tetragonal HfTi2N3 (space group I4/mmm, no. 139) was studied in r2SCAN, where its density of states within about 0.4 eV of the Fermi energy equals 0.378 states/eV per atom.

Neutral Hf_{Nb} in trigonal HfNbAlC (space group P-3m1, no. 164) (32-atom cell) was studied in PBEsol, where its density of states within about 0.4 eV of the Fermi energy equals 0.344 states/eV per atom.

Neutral Mo_{W} (next to 3 Mo, 1 Ta and 4 W) in rhombohedral TaW6Mo (space group R-3m, no. 166) (32-atom cell) was studied in PBEsol, where its density of states within about 0.4 eV of the Fermi energy equals 0.404 states/eV per atom.

Neutral B_{i} in trigonal Nb3C2I (space group P-3m1, no. 164) (24-atom cell) was studied in PBEsol, where its density of states within about 0.4 eV of the Fermi energy equals 0.419 states/eV per atom.

As measured, MnTe2 (Pa-3) has an ordered moment of 4.28 μB (for Mn, 4 K, neutron diffraction). Within LDA, cubic MnTe2 (manganese ditelluride) (space group Pa-3, no. 205) is found to have a density of states within about 0.4 eV of the Fermi energy of 0.794 states/eV per atom, a spin polarization ratio near the Fermi energy of -26.85 % and a largest atomic spin magnetic moment of 3.282 Bohr magnetons.

Within PBEsol, Zn_{Si} (next to 6 Ni and 3 Pd) in trigonal PdNiSi (space group P31m, no. 157) (1 in 9) is found to have a density of states within about 0.4 eV of the Fermi energy of 0.373 states/eV per atom.

monoclinic B2NAs (space group Pm, no. 6) was studied in GFN1-xTB (tight binding) (remark: doubtful: this method may have relaxed the cell to another structure than the given one), where its density of states within about 0.4 eV of the Fermi energy equals 0.182 states/eV per atom.

Within PBE, tetragonal Sc2PBr3 (space group P4/mmm, no. 123) is found to have a density of states within about 0.4 eV of the Fermi energy of 0.328 states/eV per atom.

tetragonal CaN2 (calcium pernitride) (space group I4/mmm, no. 139) was studied in PBE, where its density of states within about 0.4 eV of the Fermi energy equals 0.477 states/eV per atom.

Within r²SCAN+rVV10, orthorhombic Ta2NbSi6 (space group C222, no. 21) is found to have a density of states within about 0.4 eV of the Fermi energy of 0.295 states/eV per atom.

Within r2SCAN, TiPt7Si8 (space group Pm) is found to have a density of states within about 0.4 eV of the Fermi energy of 0.347 states/eV per atom.

cubic Ti12AlIn3N4 (space group Im-3m, no. 229) was studied in rSCAN, where its density of states within about 0.4 eV of the Fermi energy equals 0.988 states/eV per atom.

Within LDA, a neutral Fe-on-Li antisite (site 1 of 2) in Li2FeNiO4 (space group I-4m2) (32-atom cell) is found to have a density of states within about 0.4 eV of the Fermi energy of 0.648 states/eV per atom, a spin polarization ratio near the Fermi energy of -47.61 % and a largest atomic spin magnetic moment of 2.089 Bohr magnetons.

hexagonal KAu4In6 (space group P-6m2, no. 187) was studied in LAK, where its density of states within about 0.4 eV of the Fermi energy equals 0.309 states/eV per atom.

Neutral V_{O} (site 3 of 4) in orthorhombic TiRu2IrO8 (space group Cmm2, no. 35) (24-atom cell) was studied in PBEsol, where its density of states within about 0.4 eV of the Fermi energy equals 0.582 states/eV per atom.

Sb_{Se} in 1T-platinum(IV) selenide (1 in 18) was studied in GFN1-xTB (tight binding), where its density of states within about 0.4 eV of the Fermi energy equals 0.347 states/eV per atom.